First-principles data

When TlAlO₂ (No. 46) is calculated with HSE06 hybrid DFT, the average volume per atom is 15.1 A^3/atom. Experimentally, TlAlO2 (R-3m) has a volume of 14.90 Å³/atom (diffraction). We ran r2SCAN on Ge_(1−x)Si_x (x = 25%) doped with 10^19 cm⁻³ Ga and grown at 900 °C and found that its log₁₀ of the free-hole density n_h in cm⁻³ is 19.00 and its supersaturation expressed as a chemical potential difference is -0.828 eV. We ran r2SCAN meta-GGA on B2 YPd and found that its average volume per atom is 21.4 A^3/atom. When YTcSi (No. 129) is calculated with r2SCAN meta-GGA, the formation energy is -0.62 eV atom⁻¹. We ran r2SCAN+rVV10 on CsTl₃Cl₄ (No. 107) and found that its magnetic moment is 0.00 μB per atom. We ran r2SCAN+rVV10 on SrBNCl2 (P3m1) and found that its magnetic moment is 0.00 μB per atom. When the (001) surface of LiCoAs (No. 129) (spin-restricted) is calculated with r2SCAN+rVV10, the vacuum work function is 2.99 eV. When BC₂N (No. 160) is calculated with HSE06 hybrid DFT, the calculated minimum direct band gap is 7.25 eV. We ran r2SCAN+rVV10 on the (110) surface of cubic Pb₂MgTeO₆ and found that its ionisation potential (IP) with the slab's exchange-correlation functional is 6.56 eV and its EA (slab functional) is 3.20 eV. We ran DFT (PBE) on the (10-10) surface of ThAg2 (P6/mmm) and found that its E_surf is 1.19 J m-2. When the (101̄1) surface of Pd₂P (No. 189) is calculated with r2SCAN meta-GGA, the E_surf is 0.81 J m-2. When ScMg₂ (No. 129) is calculated with r2SCAN meta-GGA, the ρ_calc is 2.22 g/cc, the decomposition energy ΔE_d (compound minus competing phases) is 7 meV/atom, the cohesive energy (E_coh) is 2.51 eV atom⁻¹ and the DOS(E_F) is 0.53 per eV per atom. When BaBe₃O₄H (No. 31) is calculated with G0W0 from r2SCAN, the minimum direct band gap E_g (G0W0 on r2SCAN) is 7.08 eV and the r2SCAN-based G0W0 direct–fundamental gap difference is 0.13 eV. We ran r2SCAN meta-GGA on RbLuBeF₆ (No. 11) and found that its average volume per atom is 13.3 A^3/atom. We ran r2SCAN meta-GGA on CaBe₃O₄ (No. 40) and found that its formation energy is -2.97 eV atom⁻¹. When H|Si3|F at +1.2% strain with 15×10¹² electrons per cm² is calculated with LDA (rigid bands), the Stark shift ΔE_g is -50 meV.